DFT results

When caesium iodate (R3m) is calculated with DD-r²SCANH with spin-orbit coupling, the computed energy gap is 5.52 eV. When it is measured, the band gap is 4.2 eV (powder).
When Al2CaGe2Zn2 (P-3m1) is calculated with r²SCAN, the electrical resistivity at 300 K is 15.7 μΩ·cm.
When Al4SiTe4(110) (I-4) is calculated with r²SCAN, the ionization energy is 5.55 eV.
When CsF6LuZn (Pnma) is calculated with PBE0, the computed Eg^dir is 8.20 eV and the theoretical density is 5.38 g/cm³.